Computed values

crystal	space group	system	experimental value	functional	result
F5FrKMn	Pmmm, no. 47	[001], [100] shear strain component = +3.6%	-	r2SCAN	largest atomic spin magnetic moment 3.408 μ_B; energy difference ΔE with respect to the unstrained lattice 1.246 meV per atom; tangential stress 0.566 GPa
BaIrK2O4	I-4m2, no. 119	-2% equibiaxial strain in (001)	-	HSE06	largest atomic spin magnetic moment 1.728 μ_B; energy difference ΔE with respect to the unstrained lattice 9.295 meV per atom; average in-plane stress (tensile positive) -4.123 GPa
Y2CoWO6	R-3	spins alternating (10-11) planes	-	HSE06	largest atomic spin magnetic moment 2.039 μ_B
CrMn2Te6	C2/m, no. 12	-	-	HSE06	largest atomic spin magnetic moment 3.873 μ_B
FeMnSe3	P21/m, no. 11	-	-	HSE06	largest atomic spin magnetic moment 3.826 μ_B
Ta2WVTe8	P3m1	-	-	rev-vdW-DF2	largest atomic spin magnetic moment 0.885 μ_B
double perovskite Ca2CoO6Te	-	ferromagnetic	Ca2CoO6Te (P21/c): ordered moment 2.37 μB (for Co, at 2.2 K, by neutron diffraction, on a powder)	HSE06	largest atomic spin magnetic moment 2.725 μ_B
F4Ir	Fdd2, no. 43	-1% equibiaxial strain in (100)	-	r2SCAN	largest atomic spin magnetic moment 0.697 μ_B; energy difference ΔE with respect to the unstrained lattice 0.834 meV per atom; average in-plane stress (tensile positive) -0.574 GPa
ClEuF	P4/nmm, no. 129	+2% axial strain in the [001] direction	-	PBEsol	largest atomic spin magnetic moment 6.672 μ_B; energy difference ΔE with respect to the unstrained lattice 1.086 meV per atom; σ (uniaxial, tension positive) 1.003 GPa
Pu2O2S	P-3m1	+2.4% uniaxial strain along [0001], other dimensions held	-	PBEsol+U+SOC	largest atomic spin magnetic moment 4.752 μ_B; maximum absolute local orbital moment 1.717 μ_B
trirutile Cr2O6Te	-	AFM, alternating (100) planes	Cr2O6Te (P42/mnm): ordered moment 2.45 μB (for Cr, 4.2 K)	r2SCAN	largest atomic spin magnetic moment 2.802 μ_B; ΔE vs. ferromagnetic start -22.29 meV per Cr atom
CrF4Li2	C2/m, no. 12	-	-	HSE06	largest atomic spin magnetic moment 3.722 μ_B
CuF2O3W	P21/m, no. 11	under 8 GPa	-	PBEsol	largest atomic spin magnetic moment 0.681 μ_B
BiNiTb	F-43m, no. 216	-	-	HISS	largest atomic spin magnetic moment 6.037 μ_B
CoGeRhTi	R3m, no. 160	+1.6% equibiaxial strain in (0001)	-	r2SCAN	largest atomic spin magnetic moment 1.586 μ_B
O6RuSrTe	P-31c, no. 163	-	-	SCAN0	largest atomic spin magnetic moment 1.614 μ_B